Calculated properties

3C-SiC, +3% isotropic strain within the (110) plane by GW (G0W0@PBEsol) -> calculated direct band gap 5.103 eV; vs experimental value: unstrained SiC (3C, F-43m): smallest direct gap = 6.0 eV (298 K)
Al2GaP2As (P3m1, No. 156) by rSCAN -> calculated direct band gap 2.133 eV
MgZnO2 (P4/mmm), +2.4% biaxial strain in the (110) plane by DFT-PBEsol -> calculated direct band gap 2.574 eV; vs experimental value: MgZnO2 (alloy, P63mc): band gap = 4.5 eV (film)
AlBNP (P3m1, No. 156), +1% [11-20] uniaxial strain, lateral dimensions fixed by DFT-PBE -> calculated direct band gap 1.229 eV
ordered In0.5Al0.5P (P-4m2, No. 115), +1.6% isotropic strain within the (100) plane by GLLB-SC -> calculated direct band gap 2.650 eV; vs experimental value: In0.5Al0.5P (zincblende random alloy, F-43m): smallest direct gap = 2.6 eV (film, low-temperature optical absorption)
GaBNP (P3m1, No. 156), +1.5% isotropic strain within the (0001) plane by HSE06@PBE -> calculated direct band gap 1.269 eV
fluorite-type SrCl2 (Fm-3m) by GW (G0W0@LDA) -> calculated direct band gap 8.107 eV; vs experimental value: band gap = 7.5 eV (Cl K and L2)
layered alpha-AlLiO2, under +3.38% shear between [0001] and [1-100] by GW (G0W0@PBE) -> calculated direct band gap 9.260 eV
antifluorite Na2S (Fm-3m, No. 225) by B3LYP -> calculated direct band gap 3.980 eV
rock-salt MgSe (Fm-3m, No. 225) by DFT (LDA) -> calculated direct band gap 2.595 eV; vs experimental value: MgSe (zinc blende, F-43m): band gap = 4.05 eV (300 K)
AuKF4 (I4/mcm, No. 140) by HSE06@PBE -> calculated direct band gap 4.589 eV
ordered In0.5Al0.5N (R3m, No. 160) by HSE06@PBE -> calculated direct band gap 1.928 eV; vs experimental value: In0.5Al0.5N (alloy, wurtzite, P63mc): optical gap = 2.56 eV (film, sputtered on sapphire, degenerate n-type 10^20-10^21 cm-3, Burstein-Moss shifted)
zinc-blende BP, +1% [111] uniaxial strain, lateral dimensions fixed by DFT-PBEsol -> calculated direct band gap 3.221 eV; vs experimental value: BP (F-43m): smallest direct gap = 4.25 eV (film, photo- and electroreflectance)
Li2CN2 (I4/mmm, No. 139), -1% [001] uniaxial strain by GW (G0W0@PBEsol) -> calculated direct band gap 5.922 eV
defect chalcopyrite ZnGa2Se4 (I-4) by PBE+D4 -> calculated direct band gap 1.525 eV; vs experimental value: band gap = 2.2 eV (defect chalcopyrite, 298 K, approximate)
ZnO (F-43m, No. 216), -3% [111] uniaxial strain by GW (G0W0@PBE) -> calculated direct band gap 1.781 eV; vs experimental value: unstrained ZnO (zinc blende, F-43m): band gap = 3.27 eV
w-BN (P63mc), +1.6% biaxial strain in the (11-20) plane, other dimensions held by mBJ -> calculated direct band gap 9.503 eV; vs experimental value: BN (hexagonal (layered), P63/mmc): smallest direct gap = 6.42 eV (film, 300 K, photocurrent excitation spectroscopy)
PtHfSi (F-43m, No. 216) by DFT (LDA) -> calculated direct band gap 2.094 eV
2H-InCuO2 by PBE0 -> calculated direct band gap 3.383 eV
HInO2 (Pmn2_1, No. 31) by DFT-HSE06 -> calculated direct band gap 3.724 eV; vs experimental value: optical gap = 3.7 eV (at an unstated temperature, by diffuse reflectance, on a powder)
B1 BaTe, +0.75% [001] uniaxial strain by GW (G0W0@PBE) -> calculated direct band gap 2.866 eV
cubic GaAs, (111) biaxial strain, ε_∥ = -4.5%, ε_⊥ = 0 by WC -> calculated direct band gap 0.788 eV; vs experimental value: unstrained GaAs (F-43m): band gap = 1.4 eV (300 K)
NaSnN (P63mc) by SCAN -> calculated direct band gap 1.732 eV
zinc-blende CdTe, +1.2% isotropic strain within the (001) plane by HSE06@PBE -> calculated direct band gap 1.355 eV; vs experimental value: unstrained CdTe (F-43m): band gap = 1.56 eV (bulk)
ZnGeN2 (R-3m, No. 166), -1.2% isotropic strain within the (0001) plane by DFT-PBEsol -> calculated direct band gap 1.105 eV; vs experimental value: unstrained ZnGeN2 (orthorhombic, Pna21): band gap = 3.3 eV (direct)
YLiTe2 (R-3m, No. 166) by HSE06@PBE -> calculated direct band gap 2.972 eV
half-Heusler NiTiSi, +2.4% [001] uniaxial strain, lateral dimensions fixed by TASK -> calculated direct band gap 1.750 eV
cubic BAs (F-43m), +2.4% uniaxial strain along [001] by GFN1-xTB (tight binding) -> calculated direct band gap 3.306 eV; vs experimental value: unstrained BAs (zinc blende, F-43m): smallest direct gap = 4.12 eV (300 K, spectroscopic ellipsometry)
rutile SnO2 (P4_2/mnm, No. 136), P = 12 GPa by HSE06@PBE -> calculated direct band gap 3.381 eV; vs experimental value: SnO2 (P42/mnm) at ambient pressure: band gap = 3.6 eV (300 K, optical)
zinc-blende ZnSe (F-43m, No. 216), P = 2 GPa by GW (G0W0@PBE) -> calculated direct band gap 2.532 eV; vs experimental value: ZnSe (cubic, F-43m) at ambient pressure: band gap = 2.8 eV
AlBaGeH (P3m1, No. 156), +1.6% [0001] uniaxial strain, lateral dimensions fixed by PBE0@PBE -> calculated direct band gap 2.149 eV
cubic BaF2 (Fm-3m), at 5 GPa by LAK -> calculated direct band gap 7.394 eV; vs experimental value: BaF2 (Fm-3m) at ambient pressure: smallest direct gap = 11.0 eV (far-UV reflectance)